{"compound": "Ba2FeSn2O7", "space_group": "#113", "method": "PBE+U", "cell volume per atom [Å^3/atom]": 19.1}
{"compound": "B1 sodium fluoride", "system": "under 3 GPa pressure", "lab value": "NaF (NaCl structure, Fm-3m) at ambient pressure: band gap 11.6 eV", "method": "HSE06", "computed VBM–CBM gap [eV]": 9.01}
{"compound": "GeSi3O8", "space_group": "#65", "system": "strained +3.38% in shear between [010] and [001]", "method": "PBEsol", "E_strain [meV/atom]": 5.617, "τ [GPa]": 6.465}
{"compound": "Nb2WMoSe8", "space_group": "Imm2", "system": "+3% biaxial strain in the (010) plane, other dimensions held", "method": "LDA", "computed VBM–CBM gap [eV]": 0.00}
{"compound": "Na2CuNbO4", "space_group": "#187", "system": "under 3 GPa pressure", "method": "MACE-MPA-0 (machine-learned potential)", "cell volume per atom [Å^3/atom]": 13.1}
{"compound": "BaSnS3", "space_group": "#194", "method": "LDA", "computed direct band gap [eV]": 0.290}
{"compound": "ZrCoN2", "space_group": "R-3m", "method": "SevenNet-0 (machine-learned potential)", "remark": "not the ground state; doubtful: it relaxed to a cell whose proportions differ from the given one's by over 8%", "cell volume per atom [Å^3/atom]": 10.0}
{"compound": "Ti4CN3", "space_group": "#221", "method": "r2SCAN", "Hill-averaged Poisson ratio": 0.198, "longitudinal sound velocity vl (polycrystalline) [km/s]": 10.47, "polycrystalline transverse sound velocity [km/s]": 6.429, "elastic Debye temperature θD [K]": 991.8}
{"compound": "LuTaO4 (lutetium tantalate)", "space_group": "#115", "method": "PBE", "mh* (harmonic average over directions) [m_e]": 1.530}
{"compound": "MoP", "space_group": "P63/mmc", "lab value": "MoP (P-6m2): volume 14.35 Å³/atom (diffraction)", "method": "r2SCAN", "cell volume per atom [Å^3/atom]": 14.5}
{"compound": "CuAu-ordered Ga2AsSb", "space_group": "#115", "system": "ε_[001] = +3%, uniaxial", "method": "PBE", "unit-cell edge length a [Å]": 4.196, "unit cell dimension c [Å]": 6.158, "theoretical density [g/cm³]": 5.149, "mean nearest-neighbour distance [Å]": 2.573, "distance from antimony to the closest atom in its first coordination shell [Å]": 2.664, "maximum first-shell Sb–neighbour separation r_max [Å]": 2.664}
{"compound": "Li4Fe3NiO8", "space_group": "#166", "system": "-1.2% isotropic strain within the (0001) plane", "method": "PET-OMat-S (machine-learned potential)", "E_strain [meV/atom]": 2.897, "average in-plane stress (σxx + σyy)/2 (tensile > 0) [GPa]": -4.261}
{"compound": "YSc5N6", "space_group": "Pmmm", "method": "MACE-MPA-0 (machine-learned potential)", "remark": "without LO-TO splitting", "highest optical phonon frequency at Γ [cm^-1]": 631}
{"compound": "W2MoSi6", "space_group": "#21", "system": "under 2.5 GPa pressure", "method": "PBEsol", "remark": "without LO-TO splitting", "highest optical phonon frequency at Γ [cm^-1]": 428}
{"compound": "Ga4SbAs2P", "space_group": "#111", "method": "PET-OMAD-S+D3(BJ) (machine-learned potential)", "bulk modulus [GPa]": 68}
{"compound": "W4MoN5", "space_group": "#187", "system": "-1.6% isotropic strain within the (0001) plane", "method": "PET-MAD-S 1.6 (machine-learned potential)", "E_strain [meV/atom]": 9.782, "average in-plane stress (σxx + σyy)/2 (tensile > 0) [GPa]": -10.28}
{"compound": "CaPbNb2O6", "space_group": "P4/mmm", "method": "MACE-MPA-0 (machine-learned potential)", "elastic Debye temperature θD [K]": 393.1}
{"compound": "ZrV3Si4", "space_group": "#25", "method": "PET-OMat-S (machine-learned potential)", "remark": "doubtful: it relaxed to a cell whose proportions differ from the given one's by over 8%", "cell volume per atom [Å^3/atom]": 14.6}
{"compound": "SnSi2", "space_group": "P-3m1", "method": "PBEsol", "cell volume per atom [Å^3/atom]": 24.5}
{"compound": "Sc2Ge2Te5", "space_group": "#164", "method": "rev-vdW-DF2", "cell volume per atom [Å^3/atom]": 28.5}
{"compound": "Na2Li2TeSe", "space_group": "R3m", "method": "SevenNet-0 (machine-learned potential)", "cell volume per atom [Å^3/atom]": 25.6}
{"compound": "Ti4AlN3", "space_group": "#194", "system": "+1% isotropic strain within the (0001) plane", "lab value": "unstrained Ti4AlN3 (P63/mmc): volume 11.33 Å³/atom (diffraction)", "method": "GFN1-xTB (tight binding)", "cell volume per atom [Å^3/atom]": 10.4}
{"compound": "WMoCo6", "space_group": "#187", "system": "ε_[11-20] = -1%, uniaxial", "method": "vdW-DF2", "electronic density of states near the Fermi level (within about 0.2 eV) [states/eV per atom]": 0.718, "spin polarisation near the Fermi level [%]": -12.25, "max. atomic spin moment ms [Bohr magnetons]": 0.377}
{"compound": "BiNbCl8", "space_group": "#12", "system": "in the BiNbBr8 lattice", "method": "HSE03", "computed direct band gap [eV]": 1.132}